First-principles data

cubic CdIn<sub>2</sub> (Fm-3m, #225) by LDA => elastic stiffness c44 7.14 GPa, Poisson's ratio (Hill) 0.436, v<sub>L</sub> (polycrystal) 2.792 km s⁻¹, isotropic aggregate V<sub>S</sub> 0.941 km s⁻¹, θ<sub>D</sub> from the mean sound velocity 108.5 K
Na2Zn (I4/mcm) by SevenNet-0 (machine-learned potential) => elastic stiffness c44 7.78 GPa, Poisson's ratio (Hill) 0.324, v<sub>L</sub> (polycrystal) 3.630 km s⁻¹, isotropic aggregate V<sub>S</sub> 1.851 km s⁻¹, θ<sub>D</sub> from the mean sound velocity 206.2 K
Heusler LiNi<sub>2</sub>Ge by r2SCAN => elastic stiffness c44 110.5 GPa, Poisson's ratio (Hill) 0.366
MgZn3Se4 (I-42m) by PET-MAD-S 1.6 (machine-learned potential) => elastic stiffness c44 35.96 GPa, Poisson's ratio (Hill) 0.300, v<sub>L</sub> (polycrystal) 4.421 km s⁻¹, isotropic aggregate V<sub>S</sub> 2.362 km s⁻¹, θ<sub>D</sub> from the mean sound velocity 273.9 K
hexagonal Hf<sub>3</sub>MoN<sub>4</sub> (P-6m2, #187) by PET-OMAD-S (machine-learned potential) => elastic stiffness c44 124.6 GPa, Poisson's ratio (Hill) 0.291, v<sub>L</sub> (polycrystal) 5.822 km s⁻¹, isotropic aggregate V<sub>S</sub> 3.159 km s⁻¹, θ<sub>D</sub> from the mean sound velocity 472.9 K
tetragonal NbTaW<sub>2</sub> (P4/mmm, #123) by PET-OMAD-S (machine-learned potential) => elastic stiffness c44 59.98 GPa, Poisson's ratio (Hill) 0.377, v<sub>L</sub> (polycrystal) 4.349 km s⁻¹, isotropic aggregate V<sub>S</sub> 1.933 km s⁻¹, θ<sub>D</sub> from the mean sound velocity 255.0 K
hexagonal YGa<sub>2</sub> (P6/mmm, #191) by PET-OMAD-S (machine-learned potential) => elastic stiffness c44 52.54 GPa, Poisson's ratio (Hill) 0.203, v<sub>L</sub> (polycrystal) 4.813 km s⁻¹, isotropic aggregate V<sub>S</sub> 2.938 km s⁻¹, θ<sub>D</sub> from the mean sound velocity 354.9 K
delafossite YCuO<sub>2</sub> (R-3m, #166) by PBEsol => elastic stiffness c44 13.41 GPa, Poisson's ratio (Hill) 0.374
rhombohedral LiSbTe<sub>2</sub> (R-3m, #166) by PET-OMAD-S (machine-learned potential) => elastic stiffness c44 26.20 GPa, Poisson's ratio (Hill) 0.208, v<sub>L</sub> (polycrystal) 3.202 km s⁻¹, isotropic aggregate V<sub>S</sub> 1.945 km s⁻¹, θ<sub>D</sub> from the mean sound velocity 212.5 K
tetragonal InGa<sub>2</sub>AlAs<sub>4</sub> (I-42m, #121) by PET-OMAD-S (machine-learned potential) => elastic stiffness c44 42.35 GPa, Poisson's ratio (Hill) 0.278, empirically estimated Vickers hardness 4.816 GPa, v<sub>L</sub> (polycrystal) 4.548 km s⁻¹, isotropic aggregate V<sub>S</sub> 2.523 km s⁻¹, θ<sub>D</sub> from the mean sound velocity 289.8 K
rhombohedral W<sub>5</sub>Mo<sub>3</sub> (R32, #155) by PET-OMat-S (machine-learned potential) => elastic stiffness c44 150.4 GPa, Poisson's ratio (Hill) 0.306, v<sub>L</sub> (polycrystal) 5.196 km s⁻¹, isotropic aggregate V<sub>S</sub> 2.745 km s⁻¹, θ<sub>D</sub> from the mean sound velocity 360.6 K
trigonal NbTiCN (P3m1, #156) by PET-OMat-S (machine-learned potential) => elastic stiffness c44 110.8 GPa, Poisson's ratio (Hill) 0.274, v<sub>L</sub> (polycrystal) 8.064 km s⁻¹, isotropic aggregate V<sub>S</sub> 4.497 km s⁻¹, θ<sub>D</sub> from the mean sound velocity 669.5 K; vs experiment: NbTiCN (alloy, Fm-3m): Poisson's ratio = 0.22 (sound velocity)
O3-type NaCoO<sub>2</sub> by PET-OMAD-S (machine-learned potential) => elastic stiffness c44 73.76 GPa, Poisson's ratio (Hill) 0.265, v<sub>L</sub> (polycrystal) 7.216 km s⁻¹, isotropic aggregate V<sub>S</sub> 4.082 km s⁻¹, θ<sub>D</sub> from the mean sound velocity 642.7 K
rhombohedral AgInS<sub>2</sub> (R-3m, #166) by PBEsol => elastic stiffness c44 -4.34 GPa
CsCl-type CaHg (Pm-3m) by LDA => elastic stiffness c44 34.75 GPa, Poisson's ratio (Hill) 0.280, v<sub>L</sub> (polycrystal) 3.211 km s⁻¹, isotropic aggregate V<sub>S</sub> 1.776 km s⁻¹, θ<sub>D</sub> from the mean sound velocity 202.7 K
gamma''-NbNi<sub>3</sub> (I4/mmm, #139) by PET-OMAD-S (machine-learned potential) => elastic stiffness c44 122.5 GPa, Poisson's ratio (Hill) 0.298, v<sub>L</sub> (polycrystal) 6.047 km s⁻¹, isotropic aggregate V<sub>S</sub> 3.243 km s⁻¹, θ<sub>D</sub> from the mean sound velocity 472.2 K